compound; space group; system; measured; method; remark; result
Cr1 F5 K2 O1; Cmcm, orthorhombic; -; -; DD-r2SCANH; -; "calculated widest band gap in the vicinity of the Fermi level 7.053 eV; calculated energy of the lowest unoccupied state relative to the highest occupied state 7.053 eV; largest local spin magnetic moment μ_spin 1.456 Bohr magnetons"
Cd1 Cs2 Mg1 P2; P-4m2, tetragonal; neutral P vacancy (V(P)), 24-atom cell; -; DD-r2SCANH; doubtful: the run may have ended in a false, metastable or unconverged electronic or spin state; "calculated widest band gap in the vicinity of the Fermi level 0.855 eV; M_tot per cell 0.000 Bohr magnetons; largest local spin magnetic moment μ_spin 0.000 Bohr magnetons"
zinc-blende AlP; F-43m; -; band gap = 2.45 eV (300 K, indirect); HSE06+SOC; -; "calculated widest band gap in the vicinity of the Fermi level 2.337 eV; calculated energy of the lowest unoccupied state relative to the highest occupied state 2.337 eV"
AuSnInSe3; Cmcm; -; -; HSE06; -; "calculated widest band gap in the vicinity of the Fermi level 0.848 eV; calculated energy of the lowest unoccupied state relative to the highest occupied state 0.848 eV"
As2 Ga3 P1; P3m1, trigonal; -; -; r2SCAN+D3(BJ); -; "calculated widest band gap in the vicinity of the Fermi level 1.316 eV; calculated energy of the lowest unoccupied state relative to the highest occupied state 1.316 eV"
Al1 Ga2 In4 P7; R3m, rhombohedral; Mg on the In site (Mg(In)) (site 3 of 4), 1 in 12; -; PBEsol; doubtful: it relaxed to a cell whose proportions differ from the given one's by over 8%; "calculated widest band gap in the vicinity of the Fermi level 0.572 eV; calculated energy of the lowest unoccupied state relative to the highest occupied state 0.000 eV"
NaTl3Br4; Cmmm; Te substituting for Br (next to 2 Na and 4 Tl), 12.5% Te; -; DSH; doubtful; "calculated widest band gap in the vicinity of the Fermi level 1.902 eV; M_tot per cell 0.000 Bohr magnetons; largest local spin magnetic moment μ_spin 0.000 Bohr magnetons"
Al1 P1 Si1; P3m1, trigonal; -; -; HSE06; -; "calculated widest band gap in the vicinity of the Fermi level 1.766 eV; calculated energy of the lowest unoccupied state relative to the highest occupied state 1.766 eV"
Hf1 O4 Sn1; P-42_1m, tetragonal; neutral antisite Sn on the Hf sublattice (Sn(Hf)), 24-atom cell; -; HSE06; -; "calculated widest band gap in the vicinity of the Fermi level 3.950 eV; calculated energy of the lowest unoccupied state relative to the highest occupied state 3.950 eV"
Sn3Ge2S5Se5; P1; -; -; r2SCAN+D3(BJ); -; "calculated widest band gap in the vicinity of the Fermi level 0.563 eV; calculated energy of the lowest unoccupied state relative to the highest occupied state 0.563 eV"
GaS; R-3m; Cr substituting for S, 7.14% Cr; GaS (3-layer polytype, R-3m): band gap = 2.55 eV (film, room-temperature photoluminescence); HSE06; doubtful; calculated widest band gap in the vicinity of the Fermi level 0.612 eV
Cd1 Pb1 S2; P1, triclinic; neutral antisite S on the Pb sublattice (S(Pb)) (site 3 of 3), 24-atom cell; -; HSE06; -; "calculated widest band gap in the vicinity of the Fermi level 1.571 eV; calculated energy of the lowest unoccupied state relative to the highest occupied state 1.571 eV"
Cd1 Mg2 O8 Zn5; R3m, rhombohedral; neutral O vacancy (V(O)) (site 8 of 8), 48-atom cell; -; HSE06; -; "calculated widest band gap in the vicinity of the Fermi level 2.117 eV; calculated energy of the lowest unoccupied state relative to the highest occupied state 2.117 eV"
Ca1 Ge1 Mg1; P4/nmm, tetragonal; -; -; HSE06; -; "calculated widest band gap in the vicinity of the Fermi level 0.562 eV; calculated energy of the lowest unoccupied state relative to the highest occupied state 0.562 eV"
chalcopyrite copper indium telluride; -; Ga on the In site (Ga(In)), 1 in 8; undoped CuInTe2 (I-42d): band gap = 0.95 eV; HISS+SOC; -; "calculated widest band gap in the vicinity of the Fermi level 1.246 eV; calculated energy of the lowest unoccupied state relative to the highest occupied state 1.246 eV"
Cd1 Na2 O4 Pb1; P2/m, monoclinic; Bi on the Pb site (Bi(Pb)), 1 in 4; -; HSE06; doubtful: the cell isn't fully relaxed; "calculated widest band gap in the vicinity of the Fermi level 0.840 eV; calculated energy of the lowest unoccupied state relative to the highest occupied state 0.331 eV; M_tot per cell 1 Bohr magnetons; largest local spin magnetic moment μ_spin 0.209 Bohr magnetons"
Ca3 N3 Nb1; Cmcm, orthorhombic; -; -; PBEsol; -; "calculated widest band gap in the vicinity of the Fermi level 0.482 eV; calculated energy of the lowest unoccupied state relative to the highest occupied state 0.482 eV"
keatite (silica); -; Se on the Si site (Se(Si)) (site 1 of 2), 1 in 12; undoped SiO2 (amorphous, fused silica): band gap = 9.0 eV (298 K); HSE06; -; "calculated widest band gap in the vicinity of the Fermi level 5.724 eV; calculated energy of the lowest unoccupied state relative to the highest occupied state 5.724 eV"
Ag1 Ba1 Bi1 Te3; P2_1/m, monoclinic; Se on the Te site (Se(Te)) (6-fold site), 16.7% Se; -; GW (G0W0 from PBEsol); -; "calculated widest band gap in the vicinity of the Fermi level 1.493 eV; calculated energy of the lowest unoccupied state relative to the highest occupied state 1.493 eV"
Ge11 Si1; P-4m2, tetragonal; neutral antisite Si on the Ge sublattice (Si(Ge)) (site 3 of 6), 24-atom cell; -; HSE06; -; "calculated widest band gap in the vicinity of the Fermi level 0.844 eV; calculated energy of the lowest unoccupied state relative to the highest occupied state 0.844 eV"
Ga7As5Sb2; P1; neutral O interstitial, 28-atom cell; -; GW (G0W0 from r2SCAN); -; "calculated widest band gap in the vicinity of the Fermi level 1.048 eV; calculated energy of the lowest unoccupied state relative to the highest occupied state 1.048 eV"
Bi2 Cd1 O6 Pb1; R3, rhombohedral; -; -; optPBE-vdW; -; "calculated widest band gap in the vicinity of the Fermi level 1.957 eV; calculated energy of the lowest unoccupied state relative to the highest occupied state 1.957 eV"
Fr1 Rb3 Te2; P-4m2, tetragonal; neutral Rb vacancy (V(Rb)) (site 3 of 3), 24-atom cell; -; HSE06; -; "calculated widest band gap in the vicinity of the Fermi level 2.075 eV; M_tot per cell 1 Bohr magnetons; largest local spin magnetic moment μ_spin 0.185 Bohr magnetons"
sellaite (magnesium fluoride); -; Se on the F site (Se(F)), under -1% of biaxial strain in the (001) plane, 1 in 16; undoped MgF2 (P42/mnm): band gap = 12.2 eV; HSE06@PBE; -; "calculated widest band gap in the vicinity of the Fermi level 3.149 eV; calculated energy of the lowest unoccupied state relative to the highest occupied state 1.832 eV; M_tot per cell 1 Bohr magnetons; largest local spin magnetic moment μ_spin 0.367 Bohr magnetons"